Computed values

At the HSE06@PBE level, CsCl-type CsAu [Pm-3m] (+2.4% uniaxial strain along [001]) shows a calculated band gap of 1.22 eV. In the lab, unstrained CsAu (Pm-3m) shows a band gap of 2.5 eV.